First-principles data

crystal  space group  system  theory  remark  result  measured
cubic TiPdNiGa  F-43m  -  HSE  -  density of states within about 0.2 eV of the Fermi level 0.576 states/eV per atom; mean Fermi velocity 4.252 10⁵ m/s  -
BaBiBS4  C2/m  -  vdW-DF-C09  -  calculated smallest direct gap 2.103 eV  band gap 2.34 eV (experimental value quoted from Geng et al.)
CsRbO2  Aem2  C2 order with 50% unlike pairs  DFT-LDA  -  energy relative to the C2/c order 1.910 meV/atom  -
NaLiRaSnS4  I-4  -  HSE06+BSE  -  median energy of the optical transitions 6.146 eV  -
tetragonal AgCdSbS4  I-4  -  HSE  -  formation energy -0.3 eV/atom  -
NbNi2Si2  I4/mmm  -  DFT-LDA  doubtful: it includes the strain energy of another functional's geometry  formation energy -0.7 eV/atom  -
Ba2PrRuO6  P4/mmm  -  HLE17  -  density of states within about 0.2 eV of the Fermi level 0.410 states/eV per atom; spin polarisation near the Fermi level -4.02 %; largest spin moment on one atom 1.993 μB  Ba2PrRuO6 (P21/c): ordered moment 2.2 μB (for Pr, give or take 0.1, at 7 K, by neutron diffraction)
trigonal HfTaSe4  P-3m1  +1% biaxial strain in the (0001) plane  MS-PBEl  -  density of states within about 0.2 eV of the Fermi level 0.403 states/eV per atom  -